DFT results

orthorhombic Ga₃AlP₄ [Amm2, orthorhombic], under 4.5 GPa pressure by DFT-LDA -> volume per atom 19.2 A^3/atom
B3 HfN, (110) biaxial strain, ε = +2% by PET-MAD-S 1.6 (machine-learned potential) -> volume per atom 15.0 A^3/atom [observed: unstrained HfN (Fm-3m): volume 11.53 Å³/atom (diffraction)]
orthorhombic KScNb₂O₆ [Amm2, orthorhombic] by GGA-PBEsol -> volume per atom 12.8 A^3/atom
BVC2 [P3m1] by GGA-PBE -> volume per atom 9.0 A^3/atom
strontiofluorite (SrF₂), (110) biaxial strain, ε = +0.8% by MACE-MPA-0 (machine-learned potential) -> volume per atom 17.1 A^3/atom [observed: unstrained SrF2 (Fm-3m): volume 15.54 Å³/atom (diffraction)]
rhombohedral RhAl₄ [R3̄m, rhombohedral] by BLYP -> volume per atom 16.8 A^3/atom
tetragonal TaNb₂Ru₃ [P4/mmm, tetragonal], (100) biaxial strain, ε = -2.4% by GGA-PBE -> volume per atom 15.7 A^3/atom
trigonal MgSn₂Zn₃Se₆ [P31m, trigonal] by DFT-LDA -> volume per atom 25.9 A^3/atom
cubic Ba₂ZrTiO₆ [Fm3̄m, cubic] by GGA-PBEsol -> volume per atom 13.6 A^3/atom
hexagonal PaN [P6₃/mmc, hexagonal] by rev-vdW-DF2 -> volume per atom 15.2 A^3/atom
monoclinic PtPd₂NiSi₄ [Pm, monoclinic], under 4.5 GPa pressure by GGA-PBEsol -> volume per atom 13.7 A^3/atom
klockmannite CuSe [P6₃/mmc, hexagonal], under 10 GPa pressure by GGA-PBE -> volume per atom 18.6 A^3/atom [observed: CuSe (P63/mmc) at ambient pressure: volume 19.31 Å³/atom (diffraction)]